First-principles data

With PBEsol, we obtain for Ca2LaBiO6 (space group R-3) a formation energy from the elements of -2.48 eV per atom.
Calculations on CdCr2VO6 (space group R3) (+3% [11-20] uniaxial strain) with HSEsol yield a largest local spin magnetic moment μ_spin of 2.614 μB.
Calculations on InAl3Sb3As (space group P3m1) with MACE-MPA-0 (machine-learned potential) yield a K0 of 49 GPa.
Calculations on C14H12O8S4 (space group P-1) (-1% [001] uniaxial strain) with r²SCAN+D4 (remark: doubtful) yield a conduction-band effective mass of 3.14 mₑ.
Calculations on TiPdNiAl (space group P-6m2) (biaxially strained by -1% in the (10-10) plane) with r²SCAN yield a mean atomic volume of 14.3 Å³ per atom.
Calculations on Zr5Al2Si3 (space group R-3m) with PBEsol yield a computed energy band gap of 0.00 eV.
Calculations on Sn3As2Se6 (space group P-31m) with PBEsol yield a formation energy from the elements of -0.22 eV per atom.
With HSE06, we obtain for neptunium tribromide (NpBr3) (space group P63/m) (biaxially strained by +0.8% in the (0001) plane) a mean atomic volume of 30.7 Å³ per atom. In experiments on unstrained NpBr3 (P63/m), the volume is 29.73 Å³/atom (diffraction).